Cd₂ZnS₃ in I-4m2, #119
functional: r²SCAN
volume: 23 Å^3/atom

GaAlPAs in Pmm2, #25
functional: MACE-MPA-0 (machine-learned potential)
volume: 22 Å^3/atom

TaGaP in P-62m, +1% uniaxial strain along [0001]
functional: GGA-PBEsol
volume: 15 Å^3/atom

HfPtSi₂ in Pmn2₁, #31
functional: PET-OMat-S (machine-learned potential)
volume: 16 Å^3/atom

BiTaO₄ in Cmmm, #65
functional: PET-MAD-S 1.6 (machine-learned potential)
volume: 14 Å^3/atom
experimental value: BiTaO4 (Pnna): volume = 13.72 Å³/atom (diffraction)

SiGe in P-3m1, #164, +2.4% biaxial strain parallel to (11-20)
functional: GGA-PBE
volume: 23 Å^3/atom

TiSn₂SiO₈ in P3m1, #156
functional: PET-MAD-S 1.6+D3(BJ) (machine-learned potential)
volume: 24 Å^3/atom

brookite TiO₂ in Pbca, #61, +3% strain applied along the [010] axis
functional: rigid-ion Morse (force field)
volume: 11 Å^3/atom
experimental value: unstrained TiO2 (Pbca): volume = 10.72 Å³/atom (diffraction)